{"compound": "stannite Cu2ZnGeSe4", "system": "Mn_Cu, 1 out of 8", "method": "DFT-PBE", "remark": "doubtful: the moment doesn't fit the electron count, so bands are partly filled on this k-mesh", "net spin magnetisation per cell [μ_B]": 4.447, "maximum local spin moment [μ_B]": 3.979}
{"compound": "Sb4SSe3Te2", "space_group": "Cm", "method": "SevenNet-0+D3(BJ) (machine-learned potential)", "Hill-averaged shear modulus GH [GPa]": 10.69, "aggregate Young's modulus Y (VRH) [GPa]": 29.35, "Hill-averaged Poisson ratio": 0.373}
{"compound": "CrTe", "system": "(10-10) film, t ≈ 10 Å, outermost Te atoms replaced with Se", "method": "DFT-PBEsol", "density of electronic states g(E) within roughly 0.2 eV on either side of the Fermi level [states/eV per atom]": 0.610, "spin polarization near EF [%]": 31.69, "maximum local spin moment [μ_B]": 3.510}
{"compound": "BaSrAl7Ga", "space_group": "Cm", "method": "PBE+D3(BJ)", "remark": "doubtful: it includes the strain energy of another functional's geometry", "formation energy [eV per atom]": -0.3}
{"compound": "Ga4As3P", "space_group": "P-43m", "system": "S_P, 1 out of 4", "method": "DFT-PBE", "computed maximum bandgap in the neighbourhood of the Fermi energy [eV]": 0.671, "computed energy gap between occupied and unoccupied states [eV]": 0.000, "measured": "Ga4As3P (alloy, F-43m): band gap 1.72 eV (film, photoluminescence)"}
{"compound": "beta-Lu2Si2O7(110) surface", "system": "slab thickness = 10.6 Å", "method": "HSE06@PBE", "ionisation energy [eV]": 8.0}
{"compound": "Co4NiAl5", "space_group": "P4/m", "system": "neutral V_Al (8-fold site), pure-element reservoirs, 30-atom supercell", "method": "SevenNet-l3i5 (machine-learned potential)", "E_form [eV]": 3.1}
{"compound": "HZn2PO5", "space_group": "P-1", "method": "RPBE", "computed electronic band gap [eV]": 3.9}
{"compound": "orthorhombic tridymite (SiO2)", "space_group": "C222_1", "system": "(110) facet, slab thickness = 13.1 Å", "method": "DFT-PBEsol", "ionisation energy [eV]": 6.5, "measured": "SiO2 (amorphous): ionisation energy 9.4 eV"}
{"compound": "CaRh2", "space_group": "Fd-3m", "system": "Pt_Rh, 1 out of 16", "method": "DFT-PBEsol", "density of electronic states g(E) within roughly 0.4 eV on either side of the Fermi level [states/eV per atom]": 1.012}
{"compound": "TaHf5CN5", "space_group": "P3m1", "system": "P_C, 1 out of 4", "method": "DFT-PBE", "remark": "doubtful: the cells may differ in a second way, such as a distortion that only some of them made, so their differences needn't come from the stated change", "density of electronic states g(E) within roughly 0.4 eV on either side of the Fermi level [states/eV per atom]": 0.273}
{"compound": "WMoSi4", "space_group": "Cmmm", "system": "neutral Si_Mo, pure-element reservoirs, 36-atom supercell", "method": "DFT-PBE", "E_form [eV]": 5.2}
{"compound": "Cu2In2SSe3", "space_group": "C2", "system": "As_Se (site 2 of 2), 16.7% As doping", "method": "DFT (LDA)", "computed energy gap between occupied and unoccupied states [eV]": 0.000}
{"compound": "Mg5ZnO6(100) surface", "space_group": "C2/m", "system": "slab thickness = 6.3 Å", "method": "vdW-DF2", "remark": "doubtful: it includes the strain energy of another functional's geometry", "surface energy γ [J/m2]": 0.9}
{"compound": "SnGeSb4Te6Se2", "system": "sheet", "method": "DFT-PBE", "computed electronic band gap [eV]": 0.5}
{"compound": "Rb4MoSe4", "space_group": "P-43m", "method": "PET-OMat-S (machine-learned potential)", "Hill-averaged shear modulus GH [GPa]": 6.89, "aggregate Young's modulus Y (VRH) [GPa]": 17.65, "c11 [GPa]": 25.69, "c12 [GPa]": 7.22, "c44 [GPa]": 5.66, "largest normal-mode wavenumber at the simulation cell's Brillouin-zone center [1/cm]": 253.8}